DFT results

Q: What does revPBE give for a nanosheet of ScSbSeTe2?
A: The formation energy is -0.77 eV/atom.

Task: estimate the r²SCAN result for WSiC2 (P3m1) (ordered, space group P3m1, 25% unlike pairs).
Answer: formation energy 0.16 eV/atom

Q: What does r2SCAN+rVV10 give for CoNi2 (P-3m1) (+2.25% shear strain between [1-100] and [0001])?
A: The density of states within about 0.2 eV of the Fermi level is 1.010 states/eV per atom, the mean Fermi velocity is 3.582 10⁵ m/s, the spin polarisation near the Fermi level is -72.77 % and the largest spin moment on one atom is 1.918 μB.

Q: What does GGA-PBE give for Zr2Ti4NbN7 (R-3m) (under biaxial strain of +1.5% in the (0001) plane)?
A: The strain normal to the (0001) plane is -1.206 %.

In experiments on Ag3AsO4 (P-43n), the volume is 14.31 Å³/atom (diffraction).
Q: What does MACE-MPA-0 (machine-learned potential) give for Ag3AsO4 (P-43n)?
A: The volume is 15.3 Å³/atom.

Q: What does WC give for ordered Sn0.875Si0.125C (P3m1) (remark: doubtful)?
A: The density of states within about 0.4 eV of the Fermi level is 0.193 states/eV per atom.

Task: estimate the MACE-MPA-0 (machine-learned potential) result for alpha-cristobalite SiO2 (P41212).
Answer: energy relative to the P6222 structure -12.18 meV/atom

Q: What does r²SCAN give for a nanosheet of NbReS4 (+1.6% in-plane biaxial strain)?
A: The electron effective mass is 1.09 m_e.

Q: What does GGA-PBEsol give for WN (P63mc)?
A: The density of states within about 0.2 eV of the Fermi level is 0.681 states/eV per atom and the mean Fermi velocity is 3.961 10⁵ m/s.

Task: estimate the GGA-PBEsol result for ordered GaAs0.5P0.5 (Cm) (ε_[001] = -2%, uniaxial).
Answer: electron effective mass 0.15 m_e

Q: What does r²SCAN give for GdSb (I4/mmm)?
A: The magnetic moment is 0.00 μB/atom.

Q: What does r²SCAN give for CdMn2O4 (I41/a) (remark: not the ground state; doubtful)?
A: The electron effective mass is 1.14 m_e.

Q: What does PET-OMAD-S+D3(BJ) (machine-learned potential) give for MoSeTe (P-3m1) (under biaxial strain of +1% in the (0001) plane) (remark: without LO-TO splitting)?
A: The highest zone-center phonon is 321 cm-1.

Task: estimate the GGA-PBE result for Li2MnCoP2 (P-4m2) (+0.5% biaxial strain in the (001) plane).
Answer: strain normal to the (001) plane -0.402 %

Experiment gives Rb2WBr6 (Fm-3m) a formation enthalpy of -1106 kJ/mol (single crystal, 298 K).
Task: estimate the GGA-PBEsol result for Rb2WBr6 (Fm-3m).
Answer: formation energy -1.25 eV/atom

Q: What does SevenNet-l3i5 (machine-learned potential) give for Cu7GeO8 (Cm) (remark: doubtful: it includes the strain energy of another functional's geometry)?
A: The formation energy is -0.50 eV/atom.